Computed values

r²SCAN gives tetragonal FeSb2 (iron diantimonide) in I4/mcm, No. 140 a bulk modulus of 79 GPa. As measured, FeSb2 (orthorhombic marcasite-type, Pnnm) has a bulk modulus of 84 GPa (high-pressure compression experiment).
r²SCAN gives hexagonal Ga4LaPt6 in P-6m2, No. 187 a width of hyperbolic range of 0.00 eV and a mean interband ε2 from 800 to 2500 nm of 28.
r2SCAN+rVV10 gives monoclinic AlNaSTe in Cc, No. 9 a field gradient Vzz (Na) of 0.74 ×10²¹ V/m², a field gradient's asymmetry (Na) of 0.74, a quadrupole coupling size (Na) of 1.87 MHz, a highest NQR line (Na) of 1.02 MHz, a field gradient Vzz (Al) of 1.63 ×10²¹ V/m² and a field gradient's asymmetry (Al) of 0.16.
r2SCAN+rVV10 gives monoclinic C5H13N3O5 in P21, No. 4 a bulk modulus of 21 GPa.